Simulation summary

We ran DFT-HSE06 on Ba₃La₄O₉ (R3) and found that its static εr is 30.3. When a (010)-oriented GaNbSi surface (Fdd2) is calculated with DFT-r2SCAN, the surface energy σ is 1.93 J m⁻². When ZrP2S7 (Fddd) is calculated with r2SCAN+rVV10, the ΔHf is -0.74 eV/atom. When AlInSe₃ (P6₁) is calculated with r2SCAN+rVV10, the D_calc is 4.73 g/cc, the ΔE vs. competing phases is -13 meV per atom and the cohesive energy per atom is 3.74 eV/atom. When AsIn₂Se (P3̄m1) (NM calculation) is calculated with r2SCAN+rVV10, the D_calc is 5.47 g/cc and the cohesive energy per atom is 3.22 eV/atom. When a (102̄)-oriented titanium tritelluride surface (P2₁/m) is calculated with r2SCAN+D4, the surface energy σ is 0.21 J m⁻². We ran DFT-HSE06 on SrYCuTe3 (Cmcm) and found that its calculated direct gap Eg^dir is 1.52 eV. When BiMg16In7P8N32 (Cm) is calculated with r2SCANh, the calculated bandgap energy is 2.25 eV. When a vanadium dopant on a Mo site in Mo₃O₈Zn₂ (P6₃mc) is calculated with the study of a defect (r2SCAN, along one configuration coordinate), the full width at half maximum of the defect emission at 300 K is 0.48 eV and the HR factor of the defect is 9.0. When Ga₂GeMgN₄ (I4̄2m) is calculated with DFT-HSE06, the calculated direct gap Eg^dir is 3.45 eV, the D_calc is 5.27 g/cc and the ΔE vs. competing phases is 26 meV per atom. We ran r2SCAN+rVV10 on ThCr2Ge2C (P4/mmm) and found that its ΔHf is -0.40 eV/atom. When the (110) surface of Ni2NbIn (Fm-3m) (no spin) is calculated with DFT-r2SCAN, the electron work function is 4.44 eV. When manganese(II) tellurite (Pnma) is calculated with r2SCAN+U, the D_calc is 5.83 g/cc and the ΔE vs. competing phases is 38 meV per atom. When Cr3Si-type Nb₃Pt (NM calculation) is calculated with r2SCAN+rVV10, the ΔHf is -0.45 eV/atom. We ran r2SCAN+U+rVV10 on Co₃NiO₈ (R3̄m) and found that its modulus of rigidity (G) is 47 GPa and its modulus of elasticity is 118 GPa. We ran r2SCAN+U on LiO₄TiV (P4₃) and found that its average volume per atom is 10.4 Å³ per atom. We ran DFT-r2SCAN on a (0001)-oriented layered lithium cobaltate surface (R3̄m) (NM calculation) and found that its ionization potential (IP) is 2.37 eV. When the neutral Bi vacancy (V(Bi)) in BiInO₂ (R3̄m) is calculated with r2SCAN+rVV10, the ΔM_tot per vacancy is 0.00 μ_B. We ran r2SCAN+rVV10 on gadolinium triiodide (C2/m) and found that its exfoliation energy normalised by in-plane area is 11.2 meV Å⁻². We ran DFT-r2SCAN on B₂Ir₂Pr (Fddd) and found that its average volume per atom is 15.1 Å³ per atom. When a (001)-oriented In₃SbTe₃ surface (Cm) is calculated with r2SCAN+rVV10 (remark: may be polar), the surface energy σ is 0.49 J m⁻². We ran DFT-r2SCAN on Be15GaSn16P32 (P-4) and found that its D_calc is 4.00 g/cc, its ΔE vs. competing phases is 18 meV per atom, its cohesive energy per atom is 3.72 eV/atom and its D(EF) is 0.10 per eV per atom. We ran a Pourbaix diagram (r2SCAN+rVV10, with tabulated energies of ions and oxides) on In₂SbSe (P4/mmm) (pH: 7) and found that its Pourbaix decomposition energy at pH 7 and 1.23 V is 3.94 eV/atom, its fraction of atoms, not counting oxygen and hydrogen, that pass into solution or the gas phase at pH 7 and a potential of 1.23 V is 25 % and its volume ratio of oxygen-containing solid products to the parent phase at pH 7 and 1.23 V is 1.3. We ran DFT-HSE06 on CaF₆Sn₂ (P2₁/c) and found that its calculated direct gap Eg^dir is 4.60 eV and its calculated band gap in the presence of spin-orbit coupling is 4.31 eV. When BaLu2O4 (Cmcm) is calculated with DFT-HSE06, the calculated direct gap Eg^dir is 4.43 eV. When Cu₂₄Mo₃PdSe₃₂Ti₄ (I4̄2m) is calculated with DFT-r2SCAN, the average volume per atom is 21.9 Å³ per atom. We ran r2SCAN+D4 on BiTe₃Zr₄ (P6̄m2) and found that its average volume per atom is 24.6 Å³ per atom. When GeN₄SiZn₂ (Pmn2₁) is calculated with DFT-r2SCAN, the average volume per atom is 10.8 Å³ per atom. When galena (lead sulphide) (Fm3̄m) is calculated with DFT-HSE06, the calculated direct gap Eg^dir is 0.83 eV and the calculated band gap in the presence of spin-orbit coupling is 0.33 eV. Measurements on it find a smallest direct gap of 0.41 eV (rocksalt, 300 K, direct) and a band gap of 0.42 eV (300 K). We ran r2SCAN+rVV10 on Mg₂Te₃Zn (Cc) and found that its bulk modulus is 43 GPa. We ran DFT-r2SCAN on CrNb₃₆Si₂₃ (Pmm2) and found that its ΔHf is -0.67 eV/atom. We ran DFT-r2SCAN on Co₄Gd₃Ge₄ (Immm) and found that its bulk modulus is 104 GPa.